Computed values

| Formula | Symmetry | System | Theory | Remark | Mean atomic volume [Å^3/atom] | expt. |
|---|---|---|---|---|---|---|
| Ga2NP | P3m1 | - | DFT (PBEsol) | - | 15.5 | - |
| MoNi | P21/m | - | EAM (force field) | - | 13.9 | - |
| La2RhSe | R-3m | - | MACE-MPA-0 (machine-learned potential) | - | 28.3 | - |
| α′-Ag3In | Pm-3m | -0.5% uniaxial strain along [111] | BEEF-vdW | doubtful: the k-mesh, or the interpolation on it, may be too coarse | 19.8 | unstrained Ag3In (Pm-3m): volume = 17.79 Å³/atom (diffraction) |
| Rh10SnPb | C2/m | - | PET-OMat-S (machine-learned potential) | - | 15.3 | - |
| fluorite-type RaF2 | - | - | DFT (PBEsol) | - | 21.1 | volume = 21.52 Å³/atom (diffraction) |
| CsSnH | Ama2 | - | r2SCAN meta-GGA | - | 34.4 | - |
| Cs2Rb2OBr2 | I4/mmm | - | SevenNet-0 (machine-learned potential) | - | 40.5 | - |
| KNaLiVSe4 | I-4 | - | r2SCAN meta-GGA | - | 27.5 | - |
| SrN6 | Fddd | at 2.5 GPa | r2SCAN meta-GGA | - | 14.1 | - |
| ordered LaAuZn2In0.5Ga0.5 | C222 | - | r2SCAN meta-GGA | - | 20.8 | - |
| AlBP2 | Pmn21 | +2.25% [100] uniaxial strain | DFT (PBEsol) | - | 15.8 | - |
| TiVGe2Si2 | C2 | - | r2SCAN+rVV10+SOC | - | 14.1 | - |
| HfTaIn4 | P4/mmm | biaxially strained by -2% in the (001) plane | DFT (PBEsol) | - | 21.1 | - |
| MgGe2S2Se | Immm | - | mBEEF | - | 20.0 | - |
| Ga2S3 | Imm2 | biaxially strained by +0.5% in the (001) plane | DFT-LDA | - | 20.7 | unstrained Ga2S3 (Cc): volume = 21.34 Å³/atom (294 K, diffraction) |